First-principles data

DFT (r2SCAN) predicts that K$_{3}$Ag$_{3}$BiSb (R3m, No. 160) has a magnetization M of 0.00 μB/atom.
DFT (r2SCAN) gives ScRu$_{6}$P$_{4}$ (P$\bar{6}$m2, No. 187) a density of 8.58 g cm⁻³, a formation energy with respect to competing phases of -5 meV per atom, an E$_{coh}$ of 5.82 eV/atom and a DOS at the Fermi level of 0.38 per eV per atom.
HSEsol predicts that Be$_{2}$SeS (Pna2$_{1}$, No. 33) has a volume of 15.4 Å^3/atom.
derived from a Pourbaix diagram (r2SCAN+U, with tabulated energies of ions and oxides) gives ilmenite-type MgMnO$_{3}$ a worst-case Pourbaix instability ΔG$_{pbx}$ normalised per manganese atom (pH = 14, E = 0.6 to 1.5 V) of 0.54 eV.
hybrid DFT (HSE06) predicts that AgReO$_{4}$ (C2/m, No. 12) has a theoretical band gap of 4.21 eV.
r2SCAN+rVV10 gives GdBO3 (P21) a shear modulus of 32 GPa and an E of 87 GPa.
DFT (r2SCAN) predicts that LuMnFeO$_{4}$ (P2/m, No. 10) has a density of 6.72 g cm⁻³, a formation energy with respect to competing phases of 33 meV per atom and an E$_{coh}$ of 5.91 eV/atom.
r2SCAN+rVV10 gives NaBr·H$_{2}$O (Pmma, No. 51) a density of 2.60 g cm⁻³, a formation energy with respect to competing phases of 6 meV per atom and an E$_{coh}$ of 3.38 eV/atom.
r2SCAN+U predicts that KCrI$_{2}$F$_{2}$ (P$\bar{6}$2m, No. 189) has a magnetization M of 0.00 μB/atom.
r2SCAN+rVV10 predicts that AgIn$_{2}$AsTe$_{2}$ (I$\bar{4}$m2, No. 119) has a magnetization M of 0.00 μB/atom.
r2SCAN+U predicts that Ni$_{3}$IrO$_{6}$ (R3, No. 146) has a density of 7.69 g cm⁻³ and a formation energy with respect to competing phases of 24 meV per atom.
DFT (r2SCAN) gives K$_{2}$Te$_{2}$O$_{7}$ (Imma, No. 74) a volume of 13.8 Å^3/atom.
r2SCAN+rVV10 gives Mn$_{2}$Fe$_{6}$O$_{11}$ (P2, No. 3) a heat of formation of -1.71 eV/atom.
hybrid DFT (HSE06) predicts that OsInGa$_{2}$ (P4$_{2}$nm, No. 102) has a theoretical minimum direct band gap of 1.47 eV.
hybrid DFT (HSE06) gives Na$_{2}$CdGeO$_{4}$ (Pc, No. 7) a theoretical minimum direct band gap of 3.98 eV.
HSE06 under pressure (with r2SCAN+rVV10's cells and pressures) predicts that CuGaI$_{4}$ (I$\bar{4}$, No. 82) has a dE_g/d(ln V) (HSE06) of 2.81 eV and a HSE06 volume deformation potential of the minimum direct band gap of 1.65 eV.